orthorhombic TaNbAsP (#44) was studied in DFT-r2SCAN, where its lattice constant a equals 3.377 Å, its lattice constant b equals 3.403 Å, its lattice constant c equals 11.60 Å, its density equals 9.460 g/cm³, its mean distance to the nearest neighbour equals 2.555 Å and its shortest distance from Nb to its first shell of neighbours equals 2.565 Å. Within DFT-PBEsol, IrCo2Al (P4/mmm) is found to have a Drude plasma energy (along c) of 3.987 eV, a resistivity times mean free path, ρλ (mean over directions) of 6.931 10⁻¹⁶ Ω m², a resistivity times mean free path, ρλ (in the basal plane) of 5.982 10⁻¹⁶ Ω m², a resistivity times mean free path, ρλ (along c) of 10.15 10⁻¹⁶ Ω m², a Poisson's ratio (Hill average) of 0.284 and a longitudinal speed of sound in a polycrystal of 5.850 km/s. Within DFT-PBEsol, orthorhombic MgCdSeTe (#25) (fixed MgZnSeTe cell) is found to have a lowest optical phonon at the zone centre (negative if imaginary) of 15.77 cm⁻¹. Within optB88-vdW, Pb8S3Se5 (Pm) (-0.8% biaxial strain in the (001) plane) (remark: doubtful) is found to have a hole mass (harmonic mean over directions) of 0.123 m_e. tetragonal V2CN (#123) (pressurized to 8 GPa) was studied in DFT-PBEsol, where its theoretical band gap equals 0.00 eV. fluorite CaF2 was studied in DFT-PBEsol, where its volume equals 13.2 Å³ per atom. When CaF2 (Fm-3m) is measured, the volume is 13.58 Å³/atom (diffraction). Within DFT (LDA), ZrSeTe (P3m1) is found to have a volume of 25.6 Å³ per atom. Within DFT-PBEsol, monoclinic CoAs2 (#14) is found to have a volume of 15.1 Å³ per atom. In the lab, it shows a volume of 15.42 Å³/atom (diffraction).